First-principles data

WC run on Pd5Sn(1 1 0) surface in Cmme, film thickness 6.8 Å (remark: doubtful: it includes the strain energy of another functional's geometry) finished: surface energy σ = 1.5 J/m²
r2SCAN run on Ca5Zn4Ga in P4/mmm, (110) surface, 10.2 Å film finished: surface energy σ = 0.7 J/m²
N12 run on AsCsCu(0 1 0) surface in C2/m, film thickness 6.2 Å finished: EA = 2.6 eV
PBE0 run on Br3Ca2Cl4Cs4I in Amm2 finished: calculated band gap Eg = 6.2 eV
r2SCAN run on CuO6Sr2W(1 0 0) surface in I4/m, film thickness 8.0 Å finished: ⟨dNN⟩ = 1.974 angstrom, extent of the slab's atomic coordinates along the surface normal = 8.098 angstrom, smallest interatomic separation = 1.756 angstrom
PBEsol run on AgCl3F3Te in Fmm2 finished: density of states N(E) averaged over approximately EF ± 0.4 eV = 0.160 states/eV per atom
HSE06 run on YTaN2O in Pmc21 finished: calculated maximum gap around the Fermi energy = 3.594 eV, calculated E_LUMO − E_HOMO = 3.594 eV [experimental value: YTaN2O (alloy, Pnma): band gap = 2.1 eV (diffuse reflectance)]
TM run on CmAs, film, in (001) orientation,, ~12 Å thick, outermost Cm replaced by Y finished: work function φ = 4.0 eV